First-principles data

Crystal; Space group; System; measured; Theory; Remark; Result
rhombohedral zinc silicon nitride; R-3m, rhombohedral; -; -; GGA-PBE; -; electron effective mass 0.42 electron masses
LaC6; Pm-3m; -; -; GGA-PBEsol; -; density of states within about 0.2 eV of the Fermi level 0.496 states/eV per atom
bismoclite (bismuth oxychloride); -; under 8 GPa; -; PBE+D3(BJ); without LO-TO splitting; highest zone-center phonon 489 cm⁻¹
Ga4TeSeS2; P3m1; -; -; rVV10; -; "elastic constant C33 37.71 GPa; elastic constant C44 9.26 GPa; Poisson's ratio (Hill average) 0.264"
trigonal GaAl2P3; P3m1, trigonal; at the lattice parameters of GaAl2As3; -; GGA-PBEsol; -; "mean distance to the nearest neighbour 2.456 Å; mean distance from the P site to its 4 nearest neighbours 2.457 Å"
hexagonal CoCu; P-6m2, hexagonal; -; -; PW91; -; magnetic moment 0.83 μB per atom
monoclinic In2GeHfO7; Cm, monoclinic; -; -; SevenNet-0 (machine-learned potential); -; volume 14.5 Å³ per atom
monoclinic HgZn3S4; Cm, monoclinic; -; -; GGA-PBE; -; volume 21.8 Å³ per atom
TiSi6C7; R3m; -; -; GFN1-xTB (tight binding); -; hole mass (harmonic mean over directions) 1.398 m_e
orthorhombic CuGeAlAs2; Pmmm, orthorhombic; -; -; DFT-LDA; -; volume 19.1 Å³ per atom
rhombohedral InGaPSb; R3m, rhombohedral; -; -; GGA-PBE; doubtful; "elastic constant C44 25.62 GPa; Poisson's ratio (Hill average) 0.263; Vickers hardness (empirical estimate) 4.351 GPa; longitudinal speed of sound in a polycrystal 4.245 km/s; transverse speed of sound in a polycrystal 2.406 km/s; elastic Debye temperature 261.9 K"
B2 RhAl; Pm-3m; -; -; GGA-PBEsol; -; volume 13.1 Å³ per atom
MoW3S8; Pmm2; -; -; PBE+D3(BJ); -; formation energy -0.96 eV per atom
rhombohedral hafnium silicate; R-3m, rhombohedral; -; HfSiO4 (hafnon, I41/amd): density 6.97 g/cm³ (calculated from X-ray cell, synthetic); r²SCAN; -; "density 8.113 g/cm³; mean distance to the nearest neighbour 1.942 Å; lattice constant a 3.530 Å; lattice constant c 15.39 Å; mean distance from the Si site to its 8 nearest neighbours 2.016 Å"
trigonal HgZnSSe; P3m1, trigonal; +1.6% biaxial strain parallel to (0001), zero out-of-plane strain; -; Stillinger-Weber (force field); -; "energy relative to the unstrained cell 6.016 meV/atom; mean in-plane stress, positive in tension 2.473 GPa"
monoclinic InAlPAs; Pm, monoclinic; -; -; HSE06@PBE; -; theoretical smallest direct gap 1.798 eV
trigonal GeBi3SbTe7; P3m1, trigonal; -; -; rev-vdW-DF2; -; "lattice constant a 4.368 Å; lattice constant c 23.91 Å; density 7.208 g/cm³; mean distance to the nearest neighbour 3.066 Å; shortest distance from Bi to its first shell of neighbours 3.077 Å; longest distance from Bi to its first shell of neighbours 3.274 Å"
trigonal Pb2In2Se5; P-3m1, trigonal; -; -; r²SCAN+rVV10; without LO-TO splitting; highest zone-center phonon 193 cm⁻¹
Co2PtAl; Pmmm; -; -; EAM (force field); -; "shear modulus (Hill average) 53.35 GPa; Young's modulus (Hill average) 144.8 GPa; Poisson's ratio (Hill average) 0.357; longitudinal speed of sound in a polycrystal 4.734 km/s; transverse speed of sound in a polycrystal 2.231 km/s; elastic Debye temperature 316.6 K"
natroxalate (NaCO2); -; uniaxially strained by -1% along [010]; unstrained NaCO2 (P21/c): volume 11.92 Å³/atom (295 K, diffraction); PET-OMAD-S (machine-learned potential); -; volume 11.9 Å³ per atom
Y2In3Al2N7; R3m; -; -; PET-OMAD-S+D3(BJ) (machine-learned potential); -; "shear modulus (Hill average) 101.2 GPa; Young's modulus (Hill average) 258.3 GPa; elastic constant C11 333.6 GPa; elastic constant C12 141.4 GPa; elastic constant C13 100.9 GPa; elastic constant C33 378.0 GPa"
WMoSe4; -; nanosheet; -; PET-MAD-S 1.6 (machine-learned potential); -; lowest optical phonon at the zone centre (negative if imaginary) 101.6 cm⁻¹
monoclinic Sn2Ge3Si3; Pm, monoclinic; -; -; PET-OMAD-S (machine-learned potential); without LO-TO splitting; highest zone-center phonon 416 cm⁻¹
rhombohedral Al2PAs; R3m, rhombohedral; -; -; PET-MAD-S 1.6 (machine-learned potential); -; lowest optical phonon at the zone centre (negative if imaginary) 90.70 cm⁻¹